DFT results

Within DFT (PBE), CoCuSn (P63/mmc) is found to have a volume of 14.5 Å³/atom.

YSc₂InN₄ (#166) (-3.6% uniaxial strain parallel to [0001]) was studied in DFT (PBEsol), where its volume equals 12.1 Å³/atom.

Rb₄CoO₃ (#2) was studied in PBE+U, where its volume equals 23.9 Å³/atom.

Ru2N (R-3m) was studied in PET-OMAD-S (machine-learned potential), where its volume equals 10.8 Å³/atom.

ScB₃N₄ (#156) was studied in DFT (PBEsol), where its volume equals 7.6 Å³/atom.

Within SevenNet-0+D3(BJ) (machine-learned potential), Li₂RhScO₄ (#164) is found to have a volume of 12.3 Å³/atom.

Within DFT (PBE), AgBSi (#194) (P = 7.5 GPa) is found to have a volume of 13.5 Å³/atom.

Within SevenNet-l3i5 (machine-learned potential), W₂SO₉ (#65) (P = 1.5 GPa) is found to have a volume of 13.5 Å³/atom.

Within EAM (force field), Fe₅Co₆Pt₂Ni (#99) is found to have a volume of 11.5 Å³/atom.

Within PET-OMAD-S (machine-learned potential), Ti3WSi8 (Amm2) is found to have a volume of 13.8 Å³/atom.

Within SevenNet-l3i5 (machine-learned potential), K₂TaNbO₆ (#225) is found to have a volume of 13.2 Å³/atom.

Na5F3Cl2 (R-3m) (at 3 GPa) was studied in MACE-MPA-0 (machine-learned potential), where its volume equals 15.7 Å³/atom.

ZrNb₂TaSi₈ (#21) (biaxially strained by +3.6% in the (001) plane) was studied in DFT (PBE), where its volume equals 16.0 Å³/atom.

Y₂Al₂GeSi (#12) (biaxially strained by +1.5% in the (100) plane) was studied in PET-OMAD-S (machine-learned potential), where its volume equals 20.0 Å³/atom.

Measurements on unstrained ZrO2 (P42/nmc) find a volume of 11.16 Å³/atom (diffraction). ZrO2 (P42/nmc) (-0.75% uniaxial strain along [110]) was studied in DFT (PBEsol), where its volume equals 11.1 Å³/atom.

As measured, Co (Fm-3m) has a volume of 11.17 Å³/atom (diffraction). cobalt (#229) was studied in DFT (PBE), where its volume equals 11.2 Å³/atom.

Within r2SCAN meta-GGA, CuAlMo₂S₈ (#3) is found to have a volume of 17.6 Å³/atom.

In experiments on unstrained AlPO4 (P3221), the volume is 12.88 Å³/atom (298 K, diffraction). Within r2SCAN meta-GGA, berlinite (aluminium phosphate) (biaxially strained by -2.4% in the (112̄0) plane) is found to have a volume of 12.5 Å³/atom.

MnNiP (#189) (biaxially strained by -1.6% in the (112̄0) plane) was studied in DFT (PBEsol), where its volume equals 10.8 Å³/atom.

HfZr₂CN₂ (#156) (-2.4% uniaxial strain parallel to [0001]) was studied in PET-OMAD-S (machine-learned potential), where its volume equals 11.8 Å³/atom.

Within optB88-vdW, YScSb₄ (#38) is found to have a volume of 26.3 Å³/atom.

Within DFT (PBE), Ti₂PtNiSi₂ (#11) is found to have a volume of 14.1 Å³/atom.

Hg₂SeTe (#160) was studied in DFT (PBEsol), where its volume equals 31.6 Å³/atom.

Experiment gives unstrained MnB2 (P6/mmm) a volume of 7.93 Å³/atom (diffraction). Within SevenNet-l3i5 (machine-learned potential), MnB2 (P6/mmm) (+3% biaxial strain in the (0001) plane) is found to have a volume of 7.5 Å³/atom.